Computed values

1. ordered Mg0.5Hg0.5Se in R3m, rhombohedral, 4.5 GPa: PBE0@PBE calculated bandgap 1.89 eV
2. Ni4TiSiO8 in F-43m, cubic, in the Ni4TiGeO8 lattice: mBJ net magnetization 0.57 μB/atom
3. HfSnS4, sheet, on the lattice of TiSnS4: DFT-HSE06 calculated bandgap 0.97 eV
4. TiSiN2O in Cm, monoclinic: SevenNet-0 (machine-learned potential) G_H 58.37 GPa, VRH Young's modulus 151.0 GPa, Poisson's ratio ν_H in the Hill approximation 0.293, v_L (polycrystal) 8.196 km s⁻¹, shear sound speed (polycrystalline) 4.434 km s⁻¹, θ_D^el 619.9 K
5. ZrTi2VSi8 in Pmm2, orthorhombic: WC DOS within ~0.4 eV of E_F 0.424 states/eV per atom
6. ordered PdIn0.5Al1.5 in Fmm2, orthorhombic, (100) biaxial strain, ε = +2%: DFT-PBEsol a-axis lattice constant 5.304 Å, unit-cell parameter b 9.065 Å, unit-cell parameter c 8.645 Å, mass density 6.529 g/cm3, average nearest-neighbor distance 2.658 Å, shortest Pd–neighbor distance in the first coordination shell 2.619 Å
7. LaYTi2O6 in P4/mmm, tetragonal: DFT-PBEsol atomic volume 11.6 Å³ per atom
8. Pt2Ni2GeSi3 in Pm, -1% biaxial strain in the (100) plane: MACE-MPA-0 (machine-learned potential) E_strain 1.829 meV atom⁻¹, direction-averaged in-plane stress σ_ip (positive for tension) -2.112 GPa
9. TaS2, sheet, -0.75% biaxial strain in its plane: MS2 DOS within ~0.2 eV of E_F 0.731 states/eV per atom, E_strain 1.986 meV atom⁻¹, mean normal membrane stress (tension positive) -1.289 N/m
10. MnFeNi2 in Pmmm, orthorhombic, (010) biaxial strain, ε = -1.5%: MACE-MPA-0 (machine-learned potential) E_strain 3.689 meV atom⁻¹, direction-averaged in-plane stress σ_ip (positive for tension) -3.523 GPa
11. CsAu in Pm-3m, cubic, -2.25% [111] uniaxial strain: optB88-vdW effective mass of electrons 0.22 m₀
12. Mn5O8 in C2/m, monoclinic: DFT-PBEsol (remark: doubtful: this method may have relaxed the cell to another structure than the given one) largest single-site spin moment (m_max) 3.919 Bohr magnetons; vs expt.: ordered moment = 2.4 μB (for Mn, 9 K, neutron powder diffraction)
13. Pb3Ge2 in R-3m, rhombohedral: rVV10 formation enthalpy 0.20 eV atom⁻¹
14. SnGePb4 in P3m1, at 0.5 GPa: DFT-r2SCAN volume change -1.403 %
15. Cs2FeAs2O7 in Cc, monoclinic: PBE+U atomic volume 22.2 Å³ per atom
16. Fe3NiO4 in Pmmm, orthorhombic, (001) biaxial strain, ε = +2%: PET-OMat-S (machine-learned potential) E_strain 4.712 meV atom⁻¹, direction-averaged in-plane stress σ_ip (positive for tension) 3.555 GPa
17. HfW2VO8 in P-4m2, tetragonal, in the HfTi2VO8 lattice: LAK DOS within ~0.4 eV of E_F 0.363 states/eV per atom, degree of spin polarisation around E_F 22.25 %, largest single-site spin moment (m_max) 2.023 Bohr magnetons
18. cubic AlSb, in the GaSb lattice: SevenNet-l3i5 (machine-learned potential) G_H 14.74 GPa, VRH Young's modulus 40.69 GPa, elastic constant C11 70.50 GPa, elastic constant C12 49.77 GPa, elastic constant C44 18.66 GPa, Poisson's ratio ν_H in the Hill approximation 0.380; vs expt.: unstrained AlSb (F-43m): shear modulus = 31.9 GPa, C11 = 87.69 GPa (single crystal, 298 K), Poisson's ratio = 0.268 (isotropic average of measured elastic constants); unstrained AlSb (ZnS type, F-43m): C12 = 44.2 GPa (single crystal, adiabatic); unstrained AlSb (zinc blende, F-43m): C44 = 40.76 GPa (300 K); unstrained AlSb (zincblende, F-43m): Young's modulus = 79.4 GPa (isotropic polycrystal average)
19. VMn3O8 in Pmmm, orthorhombic, (010) biaxial strain, ε = +1.5%: MACE-MPA-0 (machine-learned potential) E_strain 4.204 meV atom⁻¹, direction-averaged in-plane stress σ_ip (positive for tension) 4.323 GPa
20. SrCo3Mn4O12 in Im-3, cubic: PBE+U formation enthalpy -1.83 eV atom⁻¹
21. LiCaAlP2 in Pmmm, orthorhombic, -2.25% biaxial (001) strain at constant perpendicular cell length: DFT-PBE average nearest-neighbor distance 2.524 Å, shortest Al–neighbor distance in the first coordination shell 2.415 Å, longest Al–X distance (X = first-shell neighbor) 2.415 Å
22. hexagonal LaH3O3 in P63/m: DFT-r2SCAN effective mass of electrons 0.61 m₀
23. ordered Sn0.25Ge0.75 in P-4m2, tetragonal: DFT-PBEsol atomic volume 25.7 Å³ per atom
24. CrMn3O6 in R3, rhombohedral: DFT-PBE calculated bandgap 0.00 eV
25. ordered SnS1.5Se0.5 in P3m1, trigonal: rev-vdW-DF2 formation enthalpy -0.46 eV atom⁻¹
26. PbO, 2D form, in-plane uniaxial ε = +6%, ⊥ shortest lattice translation: DFT-r2SCAN electron affinity 1.81 eV
27. rutile PtO2 in P42/mnm, tetragonal: DFT-PBE calculated bandgap 0.00 eV; vs expt.: PtO2 (P-3m1): band gap = 1.3 eV (film, optical)
28. Sr2ZrSnO6 in C2/m, monoclinic: HSE06@PBE calculated min. direct gap 5.574 eV
29. cubic BAs in F-43m, cubic: GW (G0W0 from PBE) calculated min. direct gap 4.139 eV; vs expt.: smallest direct gap = 4.12 eV (zinc blende, 300 K, spectroscopic ellipsometry)
30. WMoS2Se2 in P-6m2, hexagonal, +3.6% biaxial (0001) strain at constant perpendicular cell length: MACE-MPA-0+D3(BJ) (machine-learned potential) wavenumber of the lowest-lying optical phonon at the Brillouin zone centre (negative if imaginary) 16.43 cm-1
31. Li3PSeS3 in Amm2, orthorhombic: DFT (LDA) (remark: doubtful) m_h* (harmonic average over directions) 1.166 m₀
32. SrAl2TiO6 in P4/mmm, tetragonal: DFT-PBEsol m_h* (harmonic average over directions) 0.620 m₀